Calculated properties

Formula & Symmetry & Case & measured & Theory & Remark & Result \\
\hline
Al$_7$As$_8$In & Pmm2, orthorhombic & - & - & PBEsol+D3(BJ) & doubtful & direction-averaged hole mass m$_h$ (harmonic mean) 0.228 m0 \\
Ge$_2$Na$_2$Se$_5$ & P2$_1$/c, monoclinic & - & - & DFT-PBEsol & - & electron band mass 0.29 m0 \\
C$_{10}$H$_4$N$_2$S$_2$ & P-1, triclinic & - & - & HSE06+D3(BJ) & - & computed minimum direct band gap 2.914 eV; direction-averaged hole mass m$_h$ (harmonic mean) 1.850 m0 \\
Cl$_8$SnSr$_2$ & C2/m, monoclinic & - & - & revTPSS & - & atomic volume 28.8 Å^3/atom \\
BIn$_3$P$_4$ & Imm2, orthorhombic & +2.4% (001) biaxial strain & - & DFT-r2SCAN & - & electronic density of states near the Fermi level (within about 0.2 eV) 0.041 states/eV per atom; E$_{strain}$ 6.718 meV per atom; ⟨σ$_∥$⟩ (tension positive) 1.932 GPa \\
N (elemental nitrogen) & P2$_1$, monoclinic & external pressure of 1 GPa & - & r2SCAN+D3(BJ) & - & maximum distance from N to its first-shell neighbors 1.106 Å; volume change -12.82 % \\
CoNi3 & P-6m2 & +1.5% biaxial strain in the (0001) plane & - & DFT-PBEsol & - & atomic volume 10.6 Å^3/atom \\
α-PbO2-type tin(IV) oxide & - & under uniaxial strain of -1.2% in the [001] direction & unstrained SnO2 (P42/mnm): volume 11.92 Å³/atom (diffraction) & DFT-PBEsol & - & atomic volume 11.9 Å^3/atom \\
Ge$_5$N$_8$Si & Pm, monoclinic & - & - & DFT (LDA) & - & computed minimum direct band gap 2.690 eV \\
Ba$_3$OSc & Pm-3m, cubic & - & - & DFT-PBEsol & - & electronic density of states near the Fermi level (within about 0.2 eV) 1.703 states/eV per atom; G$_{VRH}$ 15.64 GPa; aggregate Young's modulus Y (VRH) 39.85 GPa; single-crystal elastic constant C11 42.69 GPa; single-crystal elastic constant C12 22.72 GPa; single-crystal elastic constant C44 21.13 GPa \\
I$_3$OP & Pmn2$_1$, orthorhombic & under uniaxial strain of +1% in the [001] direction & - & HSE06+D3 & doubtful: the differences between the cells may be largely numerical noise or rounding & computed bandgap energy 3.20 eV \\
Ca$_2$Ga$_4$Li$_3$Ni & P-4m2, tetragonal & - & - & DFT-r2SCAN & - & calculated density 3.887 g/cm³; average nearest-neighbor distance ⟨d$_{NN}$⟩ 2.638 Å; length of lattice vector a 4.234 Å; c-axis length 10.45 Å; avg. 1NN shell distance (Li site) 2.547 Å \\
BiF$_5$N$_2$ & Immm, orthorhombic & - & - & evGW0@r2SCAN & - & computed bandgap energy 7.23 eV \\
AsCu$_2$K$_4$Sb & Amm2, orthorhombic & under uniaxial strain of -1% in the [100] direction & - & DFT-r2SCAN & doubtful & direction-averaged hole mass m$_h$ (harmonic mean) 1.674 m0 \\
BaI$_6$SrTl$_2$ & R3, rhombohedral & under uniaxial strain of +1.5% in the [0001] direction & - & PET-MAD-S 1.6+D3(BJ) (machine-learned potential) & - & atomic volume 49.0 Å^3/atom \\
B$_4$PtV$_3$ & Pmmm, orthorhombic & - & - & DFT-r2SCAN & - & maximum distance from Pt to its first-shell neighbors 2.281 Å \\
BaCaMnO4 & I4mm & +0.5% uniaxial strain along [001] & - & DFT-HSE06 & doubtful & electron band mass 0.44 m0 \\
TaTi$_3$ & I4/mmm, tetragonal & - & - & DFT-PBEsol & - & atomic volume 16.9 Å^3/atom \\
C$_2$N$_2$Se$_2$Sn & P-1, triclinic & - & - & GW (G₀W₀@r2SCAN) & - & computed bandgap energy 3.47 eV \\
Cd$_3$PbSe$_4$ & Pm-3m, cubic & at the lattice parameters of Cd$_3$PbS$_4$ & - & DFT-r2SCAN & - & electronic density of states near the Fermi level (within about 0.2 eV) 0.120 states/eV per atom; G$_{VRH}$ 37.33 GPa; aggregate Young's modulus Y (VRH) 100.2 GPa; single-crystal elastic constant C11 198.4 GPa; single-crystal elastic constant C12 59.02 GPa; single-crystal elastic constant C44 23.92 GPa \\
Ga$_3$N$_8$Y$_5$ & C222, orthorhombic & at the lattice parameters of Sc$_5$Ga$_3$N$_8$ & - & DFT-PBEsol & - & electron band mass 0.29 m0 \\
GeSiTi$_3$ & Cmcm, orthorhombic & - & - & DFT-HSE06 & - & atomic volume 16.3 Å^3/atom \\
C$_{28}$H$_{30}$O$_2$S$_2$ & P-1, triclinic & - & - & rVV10 & - & wavenumber of the lowest-lying optical phonon at the Brillouin zone centre (negative if imaginary) 38.22 cm-1 \\
AlCr & Fd-3m, cubic & +3% (110) biaxial strain & - & HISS & - & net magnetization 0.00 μ_B/atom \\
FeTaTe$_3$ & P2$_1$/m, monoclinic & FM ordering & - & DFT (LDA) & - & electronic density of states near the Fermi level (within about 0.2 eV) 0.549 states/eV per atom; spin polarization around the Fermi energy 11.94 %; maximum spin magnetic moment on a single atom 1.865 Bohr magnetons \\
As$_2$Ba$_3$BiNa$_3$ & P-62m, hexagonal & - & - & BEEF-vdW & - & atomic volume 33.2 Å^3/atom \\
orthorhombic-I zirconium(IV) oxide & Pbca, orthorhombic & -0.8% (001) biaxial strain & unstrained ZrO2 (P21/c): volume 11.88 Å³/atom (diffraction) & DFT-PBEsol & - & atomic volume 11.0 Å^3/atom \\
MoNbTe$_4$ & - & two-dimensional structure & - & optB86b-vdW & - & E$_{vac}$ − E$_F$ 5.04 eV \\
C$_4$H$_{24}$Cl$_2$N$_8$NiO$_8$Se$_4$ & P-1, triclinic & at the lattice parameters of C$_4$H$_{24}$Cl$_2$N$_8$NiO$_8$S$_4$ & - & rVV10 & - & net magnetization 0.04 μ_B/atom \\
K2NiF4-type rubidium tetrafluorozincate & - & - & - & G0W0+BSE & - & binding energy E$_{bind}$ of the lowest momentum-direct exciton 2.277 eV; lowest bright exciton energy 8.343 eV; n(589 nm) with excitonic effects 1.452 \\
CsCl-type InLa & Pm-3m, cubic & - & - & DFT-PBEsol & - & atomic volume 29.5 Å^3/atom \\
Co$_2$Cu$_3$Mo$_3$ & R32, rhombohedral & at the lattice parameters of Mo$_3$Rh$_2$Cu$_3$ & - & vdW-DF-cx & - & net magnetization 0.12 μ_B/atom \\